## ZrRuSi (Imm2)
DFT-r2SCAN results
density of states N(E) averaged over approximately EF ± 0.2 eV: 0.842 states/eV per atom
energy difference ΔE with respect to the Pnma phase: 264.6 meV/atom

## Ru5Pt2Si2Ge2 (P3m1, no. 156), at 15 GPa
DFT-PBEsol results
mean atomic volume: 14 A^3/atom

## Sc3Au2Ga (P4/mmm, no. 123)
HSE12s results
calculated E_gap: 0.0 eV

## CaSc2O4 (Pnma, no. 62), +4.5% uniaxial strain along [010]
PET-OMAD-S (machine-learned potential) results
mean atomic volume: 12 A^3/atom
experiment: unstrained CaSc2O4 (Pnma): volume = 12.20 Å³/atom (diffraction)